First-principles data

rev-vdW-DF2 gives HfSeTe (P2/m, no. 10) a volume per atom of 27.6 Å³ per atom.
MACE-MPA-0 (machine-learned potential) gives InGa3N2Sb2 (Cm) a volume per atom of 20.3 Å³ per atom.
HSE06+D3 predicts that BiSb7S12 (Pm) has a volume per atom of 24.7 Å³ per atom.
DFT-r2SCAN gives Ti3Ir (Immm, no. 71) a volume per atom of 15.6 Å³ per atom. In the lab, Ti3Ir (Pm-3n) shows a volume of 15.71 Å³/atom (diffraction).
DFT-PBEsol gives ScLaSe3 (P21/m) a volume per atom of 26.1 Å³ per atom.
MS-B86bl predicts that LiFeSn2O6 (R3, no. 146) has a volume per atom of 11.4 Å³ per atom.
PET-OMat-S (machine-learned potential) predicts that ZrGe3 (Cmcm, no. 63) has a volume per atom of 18.8 Å³ per atom.
GAM gives MgGa2 (I4/mmm, no. 139) a volume per atom of 18.6 Å³ per atom. Experimentally, MgGa2 (P63/mmc) has a volume of 19.01 Å³/atom (diffraction).
rev-vdW-DF2 gives GeTeSe (P21/c, no. 14) a volume per atom of 30.1 Å³ per atom.
SevenNet-0 (machine-learned potential) gives Pd5Ag7 (C2/m) a volume per atom of 16.9 Å³ per atom.
SCAN+rVV10 gives BaCa2PSb (P4mm) a volume per atom of 37.7 Å³ per atom.
DFT-r2SCAN gives La3NiIn3Ge2 (P-62m) a volume per atom of 24.4 Å³ per atom.
DFT-r2SCAN predicts that FrK2Ag2AuBi2 (C2/m, no. 12) has a volume per atom of 34.2 Å³ per atom.
SevenNet-l3i5 (machine-learned potential) predicts that Ti4VN4 (I4/m, no. 87) has a volume per atom of 10.4 Å³ per atom.
DFT-r2SCAN gives ScZrP2 (R-3m) a volume per atom of 18.6 Å³ per atom.
DFT-PBEsol predicts that Ge3C (Imm2, no. 44) has a volume per atom of 17.0 Å³ per atom.